DFT results

Q: What does PW91 give for anatase HfO<sub>2</sub>?
A: The computed band gap is 4.49 eV.
As measured, HfO2 (phase not stated) has a band gap of 5.5 eV.

Q: What does PET-OMat-S (machine-learned potential) give for SnNiAg<sub>2</sub> (Pmmn)?
A: The energy of formation is 0.03 eV/atom.

Task: estimate the GLLB-SC result for Zn<sub>3</sub>CdTe<sub>4</sub> (Cm) (under biaxial strain of -2.25% in the (001) plane).
Answer: mean electron mass 0.11 m_e

Q: What does rVV10 give for Pb<sub>2</sub>SeCTe<sub>5</sub> (P3m1) (fixed Ge<sub>2</sub>SeCTe<sub>5</sub> cell) (remark: doubtful: the result may have an error that comes from the set-up or the analysis)?
A: The mean distance from the Pb site to its first shell of neighbours is 3.125 Å.

Task: estimate the DFT-PBEsol result for Cd4ZnTe5 (Cm).
Answer: hole mass (harmonic mean over directions) 0.150 m_e

Task: estimate the DFT-r2SCAN result for rock-salt YSe (Fm-3m) (under biaxial strain of +2.4% in the (001) plane).
Answer: density 5.601 g/cm³, mean distance to the nearest neighbour 2.862 Å, shortest distance from Y to its first shell of neighbours 2.862 Å, longest distance from Y to its first shell of neighbours 2.949 Å and strain normal to the (001) plane -0.618 %

Task: estimate the HSE06@PBE result for NbRbO<sub>3</sub> (Pm) (fixed KNbO<sub>3</sub> cell) (remark: doubtful: the cells may differ in a second way, such as a distortion that only some of them made, so their differences needn't come from the stated change).
Answer: computed smallest direct gap 4.160 eV

Task: estimate the TASK result for As<sub>2</sub>S<sub>3</sub> (C2/m) (fixed As<sub>2</sub>Se<sub>3</sub> cell).
Answer: computed band gap 1.02 eV
When unstrained As2S3 (monoclinic, P21/c) is measured, the band gap is 2.5 eV.

Task: estimate the PBE0 result for LiI (Fm-3m).
Answer: computed band gap 6.02 eV
Measurements on it find a band gap of 6.1 eV (rock salt, mostly low-temperature values).

Task: estimate the DFT-PBE result for Pt2GeSi (P21/m) (+1.5% biaxial strain in the (010) plane, other dimensions held).
Answer: mean distance to the nearest neighbour 2.469 Å, shortest distance from Pt to its first shell of neighbours 2.423 Å and longest distance from Pt to its first shell of neighbours 3.235 Å

Q: What does SevenNet-l3i5 (machine-learned potential) give for perovskite MgGeO<sub>3</sub> (Pnma) (under biaxial strain of -0.5% in the (001) plane)?
A: The volume is 9.5 Å³/atom.
Experiment gives unstrained MgGeO3 (C2/c) a volume of 10.88 Å³/atom (293 K, diffraction).

Q: What does DFT-HSE06 give for a two-dimensional crystal of InCuP<sub>2</sub>Se<sub>6</sub> (uniaxial strain of +2% parallel to the shortest primitive vector)?
A: The electron affinity is 4.21 eV.

Q: What does HSE06@PBE give for tetragonal WO<sub>3</sub> (P4/ncc)?
A: The computed smallest direct gap is 2.387 eV.
In experiments on WO3 (P21/c), the smallest direct gap is 3.5 eV (direct optical gap, photoelectrochemical).

Q: What does DFT-PBEsol give for WTa<sub>2</sub>C<sub>3</sub> (Cmcm)?
A: The volume is 10.7 Å³/atom.

Task: estimate the vdW-DF result for B<sub>2</sub>NP (P-6m2) (at a pressure of 3 GPa).
Answer: volume 13.0 Å³/atom

Task: estimate the DFT-PBEsol result for cubic AlLaO<sub>3</sub> (Pm-3m) (sheared by +1.12% between the [001] and [110] axes).
Answer: lowest optical phonon at the zone centre (negative if imaginary) 144.6 cm⁻¹

Task: estimate the DFT-PBEsol result for TaSTe (F-43m) (remark: doubtful: the cell is unstable against strain in DFT).
Answer: elastic constant C11 13.66 GPa, elastic constant C12 67.47 GPa and elastic constant C44 -10.26 GPa

Q: What does DFT-PBEsol give for ZnCd2Hg3S3Te3 (Cm) (-1% biaxial strain in the (001) plane)?
A: The volume is 28.1 Å³/atom.

Q: What does SevenNet-l3i5 (machine-learned potential) give for B2 TiRu (Pm-3m) (+3% uniaxial strain along [001], other dimensions held)?
A: The lowest optical phonon at the zone centre (negative if imaginary) is 122.4 cm⁻¹.

Q: What does DFT (LDA) give for In<sub>2</sub>ScB<sub>3</sub>N<sub>6</sub> (P31m) (remark: doubtful: it includes the strain energy of another functional's geometry)?
A: The energy of formation is -0.52 eV/atom.

Task: estimate the DFT-r2SCAN result for a sheet of GeSb2SeTe3 (remark: doubtful).
Answer: ionization energy 5.10 eV

Task: estimate the DFT-PBE result for beta′-ZnAg (under biaxial strain of -1% in the (001) plane).
Answer: volume 15.9 Å³/atom
When unstrained ZnAg (Pm-3m) is measured, the volume is 15.72 Å³/atom (diffraction).

Task: estimate the MACE-MPA-0 (machine-learned potential) result for geikielite (TiMgO<sub>3</sub>).
Answer: volume 10.6 Å³/atom
Measurements on TiMgO3 (R-3) find a volume of 10.25 Å³/atom (diffraction).

Task: estimate the DFT-PBEsol result for Y<sub>3</sub>Sc<sub>2</sub>B<sub>3</sub>N<sub>8</sub> (Pm).
Answer: mean electron mass 0.44 m_e

Q: What does Stillinger-Weber (force field) give for ZnCd<sub>5</sub>S<sub>6</sub> (P3m1) (under biaxial strain of -0.5% in the (0001) plane)?
A: The volume is 23.7 Å³/atom.

Q: What does DFT (LDA) give for NbTa<sub>2</sub>PS<sub>10</sub> (Pmm2) (at a pressure of 1.5 GPa) (remark: doubtful: the cells may differ in a second way, such as a distortion that only some of them made, so their differences needn't come from the stated change)?
A: The volume is 20.4 Å³/atom.

Task: estimate the DFT-PBEsol result for Ta<sub>2</sub>N (P-31m).
Answer: density of states within about 0.2 eV of the Fermi level 0.343 states/eV per atom

Task: estimate the DFT (LDA) result for Zn<sub>2</sub>N (R-3m).
Answer: lowest optical phonon at the zone centre (negative if imaginary) 161.5 cm⁻¹

Task: estimate the DFT-PBEsol result for TaNi3 (Fm-3m).
Answer: lowest optical phonon at the zone centre (negative if imaginary) 153.1 cm⁻¹

Task: estimate the SCAN result for SnCdS<sub>2</sub> (P4mm) (at a pressure of 2 GPa).
Answer: computed band gap 0.00 eV

Q: What does DFT-PBE give for Mo<sub>6</sub>WNb (Pmmm) (uniaxial strain ∥ [100]: +2.4%)?
A: The computed band gap is 0.00 eV.

Q: What does PBE+D3 give for PbSiP<sub>2</sub> (P3m1) (remark: doubtful: the cell is unstable against strain in DFT)?
A: The elastic constant C11 is 100.8 GPa, the elastic constant C12 is 27.32 GPa, the elastic constant C13 is 4.30 GPa, the elastic constant C33 is 33.13 GPa and the elastic constant C44 is -6.95 GPa.